Formula & Space group & Case & measured & Theory & Remark & Result \\
\hline
L12 MnNi3 & - & (111)-oriented surface, thickness t = 6.1 Å & - & PBEsol & - & ⟨dNN⟩ 2.451 Å; vertical distance between the film's topmost and bottommost nuclei 4.140 Å; closest atom–atom distance 2.444 Å \\
MnAlGe & - & (100) film, about 10 Å thick, with Cr for the outermost Mn & - & r2SCAN & - & work function Φ 4.62 eV \\
Fe2NiPt5 & I4/mmm & - & - & EAM (force field) & - & atomic volume 13.4 Å^3/atom \\
Cu3Au-type MnZn3 & - & (111)-oriented surface, thickness t = 8.8 Å & - & PBE & not the ground state & DOS within ~0.2 eV of EF 0.569 states/eV per atom; highest spin moment of any atom 3.622 Bohr magnetons \\
SnSeS & P1 & - & - & PBE+D3(BJ) & - & a-axis lattice constant 6.490 Å; b-axis length 6.491 Å; lattice constant c 6.990 Å; mass per unit volume 5.302 g/cm^3; ⟨dNN⟩ 2.624 Å; mean interlayer distance 5.916 Å \\
4H-CdI2 & P63mc & sheet, 2 layers & CdI2 (P63mc): smallest direct gap = 3.8 eV (at an unstated temperature, by optical reflectivity, on a single crystal) & r²SCAN+D3(BJ) & - & calculated minimum direct band gap 2.990 eV \\
NbW & Cmmm & (010)-oriented surface, thickness t = 6.8 Å & - & PBEsol & doubtful: it includes the strain energy of another functional's geometry & E_surf 3.14 J m⁻² \\
Sc3InN4 & P4/mmm & - & - & HSE06+D3(BJ)-ATM & - & calculated band gap 1.39 eV \\
HfPtS2Se2 & Pm & 2D slab, 1 monolayer & - & r2SCAN & doubtful & ionization energy 5.98 eV \\
Ti3IrSi4 & Pm & Fe substituting for Ir, 1 in 4 & - & LDA & - & a-axis lattice constant 4.848 Å; b-axis length 3.722 Å; lattice constant c 6.061 Å; average distance from the dopant site to its 7 nearest neighbors 2.416 Å; relative change in volume per atom -1.001 % \\
InGaS2 & - & 2D slab & - & HSE06 & - & electron affinity 4.09 eV \\
InGaAl3B3N8 & Pm & - & - & PBEsol & - & average bond length from Ga to its 4 closest atoms 1.959 Å; average bond length from In to its 4 closest atoms 2.076 Å \\
Mg5CdO6 & C2/m & neutral Cd on the Mg site (Cd_Mg) (site 2 of 3), 36-atom simulation cell, with respect to the elemental phases & - & PBE & - & formation enthalpy 3.91 eV \\
B20 MnSi & - & - & a = 4.557 Å (cubic), density = 5.9 g/cm³ (given as specific gravity) & PBE & - & a-axis lattice constant 4.528 Å; mass per unit volume 5.938 g/cm^3; ⟨dNN⟩ 2.287 Å; closest atom–atom distance 2.287 Å \\
SnBiSbTe4 & - & neutral Te vacancy (V_Te) (next to 3 Bi and 3 Sn) in a sheet, 28-atom simulation cell, with respect to the elemental phases & - & PBE & - & formation enthalpy 1.83 eV \\
MgCd2S3 & Pmn21 & (100) surface, 6.1 Å film & - & WC & doubtful: it includes the strain energy of another functional's geometry & E_surf 0.56 J m⁻² \\
W2S3Se & P2/m & 2D slab, 2L & - & rev-vdW-DF2 & - & electron affinity 3.87 eV \\
gamma TiAl & - & (110)-oriented surface, thickness t = 12.0 Å & - & WC & - & DOS within ~0.2 eV of EF 0.945 states/eV per atom \\
NaAuTe & P63/mmc & (11-20) surface, 7.1 Å film & - & MS2 & - & ionization energy 5.25 eV \\
1T-LiTiS2 & P-3m1 & S-site As (As_S), 12.5% As doping & - & optB88-vdW & - & DOS within ~0.4 eV of EF 0.426 states/eV per atom \\
beta-Sn3N4 & P63/m & (0001) surface, 8.6 Å film & - & PBEsol & - & E_surf 1.70 J m⁻² \\
Al2NP & Cm & neutral Al-on-P antisite, under -2.25% of biaxial strain in the (10-10) plane (on the ordered crystal's own axes), 32-atom cell, from the pure elements & - & MACE-MPA-0 (machine-learned potential) & - & formation enthalpy 1.93 eV \\
TiPdSi2 & Pmc2_1 & (010)-oriented surface, thickness t = 9.5 Å & - & optB88-vdW & - & DOS within ~0.2 eV of EF 0.542 states/eV per atom \\
InScO3 & C2/m & (001)-oriented surface, thickness t = 13.1 Å & - & BLYP & doubtful: it includes the strain energy of another functional's geometry & E_surf 0.57 J m⁻² \\
CsAlBr4 & Pnma & - & volume = 38.05 Å³/atom (293 K, diffraction) & PBE & - & atomic volume 41.7 Å^3/atom \\
TiO2-II & - & (100)-oriented surface, thickness t = 9.1 Å & TiO2 (rutile, P42/mnm): mean surface energy = 2.2 J/m² (calorimetry) & PBEsol & - & E_surf 1.30 J m⁻² \\
CuI & P3m1 & 2D slab, 2L & - & r2SCAN & - & reciprocal of the direction-averaged inverse hole effective mass 0.581 m_0 \\
B2NP & R3m & (11-20)-oriented surface, thickness t = 8.7 Å & - & HSE03 & - & calculated minimum direct band gap 1.624 eV \\
BiSb3SeTe5 & Cm & (010)-oriented surface, thickness t = 8.5 Å & - & PBE & - & electron affinity 4.08 eV \\
IrCuAl2 & Cmme & (110) surface, 10.8 Å film & - & r2SCAN & - & work function Φ 4.80 eV \\
SbAsO4 & P2_1/m & - & - & PBE+D3(BJ) & - & formation enthalpy -1.30 eV atom⁻¹ \\
Mn2CoNiAl2Si2 & P-4m2 & - & - & r2SCAN & - & calculated band gap 0.00 eV \\